First-principles data

## TiPd2 (Immm)
PET-OMAD-S (machine-learned potential) results
remark: doubtful: it relaxed to a cell whose proportions differ from the given one's by over 8%
cell volume per atom: 14.7 Å3/atom

## tetragonal Ca₁₀CuAg (I4/mmm), +1.2% equibiaxial strain in (110)
HISS results
cell volume per atom: 38.8 Å3/atom

## tetragonal Cu₅SnSb (P4/mmm)
r²SCAN+SOC results
cell volume per atom: 15.6 Å3/atom

## orthorhombic WP
DFT-PBEsol results
cell volume per atom: 14.3 Å3/atom
experiment: volume = 14.39 Å³/atom (diffraction)

## monoclinic LaSeO₃Cl (P2₁/m)
HISS results
cell volume per atom: 23.4 Å3/atom

## monoclinic PbAg₂SiSTe₃ (Cm)
r²SCAN+rVV10 results
cell volume per atom: 28.5 Å3/atom

## tetragonal Li₂CsI₃ (P4̄m2), under an applied pressure of 4 GPa
DFT (r2SCAN) results
cell volume per atom: 31.8 Å3/atom

## tetragonal Zn₃S₂Se (I4̄m2), -0.5% equibiaxial strain in (100)
DFT (r2SCAN) results
cell volume per atom: 20.4 Å3/atom